Computed values

- BAl2N3 [Immm, orthorhombic]: DFT-PBE m_h* (harmonic average over directions) 0.587 m_0
- ScAg2 [I4/mmm, tetragonal], uniaxial strain ε = +1.5% along [110]: r²SCAN+rVV10 theoretical band gap E_g 0.00 eV
- Sr2CrAl3O8 [P21, monoclinic]: DFT (r2SCAN) total magnetic moment per atom 0.21 Bohr magnetons per atom
- SnGe [F-43m, cubic]: DFT-PBEsol (remark: doubtful) DOS near E_F (about ±0.2 eV) 0.043 states/eV per atom
- wurtzite boron arsenide: DFT-PBE mean atomic volume 14.0 A^3/atom [experiment: BAs (F-43m): volume = 13.63 Å³/atom (diffraction)]
- NaTaO3 [Cmcm]: DFT-PBE ρ 4.871 g/cm3, nearest-neighbor distance averaged over all atoms 1.977 Å, a-axis length 7.182 Å, b 8.342 Å, c-axis length 5.734 Å, mean distance d_avg of the 4 nearest atoms from the Na site 2.309 Å [experiment: NaTaO3 (perovskite type, Pnma): density = 7.119 g/cm³ (X-ray cell volume)]
- TiNbN2 [C2/m, monoclinic]: DFT-PBEsol DOS near E_F (about ±0.2 eV) 0.411 states/eV per atom
- CuSbS2 (copper antimony disulfide) [Amm2, orthorhombic]: PET-OMAD-S (machine-learned potential) lowest zone-center optical phonon frequency (negative if imaginary) -79.50 cm⁻¹
- B2 RhAl [Pm-3m], at 5 GPa: DFT (r2SCAN) mean atomic volume 12.9 A^3/atom
- Nb2Se3Te [P3m1, trigonal]: PW91 (remark: doubtful) DOS near E_F (about ±0.4 eV) 0.770 states/eV per atom
- AlIn4GaTe3Se3, 2D sheet, under an in-plane biaxial strain of +1.5%: DFT (r2SCAN) nearest-neighbor distance averaged over all atoms 2.606 Å, thickness d from the bottommost to the topmost atom 5.421 Å, minimum distance from Ga to its nearest neighbors 2.533 Å, maximum first-shell bond length around gallium 2.736 Å
- In3PAsSb [Imm2, orthorhombic]: PET-OMAD-S+D3(BJ) (machine-learned potential) K_0 57 GPa
- ZrW2TiSi4 [Pmm2, orthorhombic]: DFT (LDA) ΔE_f -0.32 eV atom⁻¹
- Cd3SSeTe [Imm2], -1% biaxial strain in the (001) plane: Stillinger-Weber (force field) mean atomic volume 28.3 A^3/atom
- In5Cl9 [R-3c]: revTPSS theoretical E_g^dir 2.805 eV
- SnO2 (tin dioxide) [C2221, orthorhombic]: DFT (LDA) mean atomic volume 21.1 A^3/atom [experiment: SnO2 (P42/mnm): volume = 11.97 Å³/atom (diffraction)]
- In2GaFeTe6 [P-6m2, hexagonal]: DFT-PBEsol total magnetic moment per atom 0.27 Bohr magnetons per atom
- anatase hafnium oxide [I41/amd, tetragonal]: DFT (LDA) lowest zone-center optical phonon frequency (negative if imaginary) 118.5 cm⁻¹, orientationally averaged electronic relative permittivity ε_r,∞ 4.165, mean long-wavelength refractive index 2.041, refractive index difference n_e − n_o -0.026 [experiment: HfO2 (phase not stated): electronic permittivity = 4 (from refractive index squared), refractive index = 2.08 (at 600 nm, 298 K)]
- Sn2GeSiO8 [R3m, rhombohedral]: DFT (r2SCAN) theoretical band gap E_g 3.23 eV
- siderite (iron carbonate) [R-3c, rhombohedral], biaxially strained by +1.6% in the (0001) plane, cell otherwise fixed: LAK DOS near E_F (about ±0.2 eV) 0.814 states/eV per atom, spin polarisation in the vicinity of the Fermi level -100 %, largest local spin magnetic moment μ_spin 3.698 μ_B [experiment: unstrained FeCO3 (calcite type, R-3c): ordered moment = 5 μB (for Fe, neutron diffraction)]
- Mn2FeTe3 [R-3c, rhombohedral]: DFT-PBEsol (remark: doubtful) a-axis length 7.105 Å, c-axis length 15.63 Å, nearest-neighbor distance averaged over all atoms 2.631 Å, minimum distance from Te to its nearest neighbors 2.680 Å, maximum first-shell bond length around tellurium 2.739 Å
- In3AlP2As2 [Cm, monoclinic]: DFT-PBE ρ 4.601 g/cm3, nearest-neighbor distance averaged over all atoms 2.516 Å, a-axis length 13.94 Å, b 4.201 Å, c-axis length 7.304 Å, interaxial angle β in the conventional cell 100.1 degrees
- PrCuAl3 [I4mm, tetragonal], under +0.75% shear between [110] and [001]: DFT-PBEsol nearest-neighbor distance averaged over all atoms 2.540 Å, minimum distance from Pr to its nearest neighbors 3.104 Å, maximum first-shell bond length around praseodymium 3.394 Å
- ScFeO3 [P4mm, tetragonal]: DFT-PBEsol (remark: not the ground state) total magnetic moment per atom 0.94 Bohr magnetons per atom